Computed values

compound, symmetry, system, functional, remark, volume [Å³/atom], observed
Li2ZrWO6, "R3, rhombohedral", -, PBEsol, -, 10.6, -
HfTi2GeO8, "Cm, monoclinic", -, SevenNet-0 (machine-learned potential), -, 12.2, -
GaAlAs2, Pmn21, -, PBEsol, -, 23.0, -
CaCuO2, "P4/mmm, tetragonal", -, CHGNet 0.3.0 (machine-learned potential), -, 12.0, -
pretulite (scandium orthophosphate), -, +1.5% uniaxial strain along [110], PET-OMat-S (machine-learned potential), -, 10.9, unstrained ScPO4 (I41/amd): volume = 10.43 Å³/atom (diffraction)
InGaAl2N4, "Pm, monoclinic", +0.75% biaxial strain in the (010) plane, PBEsol, -, 12.0, -
Al4PSbAs2, "I-4, tetragonal", +2.4% biaxial strain in the (001) plane, GFN1-xTB (tight binding), -, 22.7, -
Ca3H2I4, "I4/mmm, tetragonal", at 6 GPa, PBE, -, 30.9, -
Ti3MoSi4, "Pmmm, orthorhombic", -0.75% biaxial strain in the (010) plane, r2SCAN, -, 14.3, -
KCu2NbSe4, Ama2, at 2 GPa, PBE, -, 24.8, KCu2NbSe4 (Ama2) at ambient pressure: volume = 25.42 Å³/atom (diffraction)
ZnPbCl6, "R-3, rhombohedral", -, PBE, -, 25.8, -
cubic Laves phase LaAl2, Fd-3m, -, PBEsol, -, 21.8, -
KLaO2, "R-3m, rhombohedral", +1.2% biaxial strain in the (10-10) plane, LDA, -, 17.9, unstrained KLaO2 (R-3m): volume = 18.49 Å³/atom (diffraction)
WZ aluminium arsenide, -, -, LDA, -, 22.3, AlAs (F-43m): volume = 22.67 Å³/atom (diffraction)
Ge9Si7, "Pm, monoclinic", -1.2% biaxial strain in the (100) plane, CHGNet 0.3.0 (machine-learned potential), -, 22.2, -
BaSrMn2O6, P63/mmc, +3% biaxial strain in the (0001) plane, CHGNet 0.3.0 (machine-learned potential), not the ground state, 13.5, -
rutile niobium(IV) oxide, "P4_2/mnm, tetragonal", -, BLYP, -, 12.3, NbO2 (I41/a): volume = 11.72 Å³/atom (diffraction)
Pb2ZnN2, "I4/mmm, tetragonal", at 2.5 GPa, LDA, -, 16.7, -
Tl4PbI6, "Pbam, orthorhombic", -, PBEsol, -, 37.7, volume = 39.36 Å³/atom (diffraction)
TaSSe, "P-6m2, hexagonal", -, PBE+D3(BJ), -, 20.1, -
YAlN2, "Cm, monoclinic", Pm order with 50% unlike pairs, PET-OMAD-S (machine-learned potential), -, 14.1, -
ZrTiGe2Si2, "P2, monoclinic", +0.5% biaxial strain in the (001) plane, r2SCAN, -, 16.3, -
simple cubic elemental silicon, -, -, GFN1-xTB (tight binding), -, 17.4, Si (Fd-3m): volume = 20.02 Å³/atom (diffraction)
HfNiSi, F-43m, +0.75% uniaxial strain along [001], PET-OMat-S (machine-learned potential), -, 16.1, -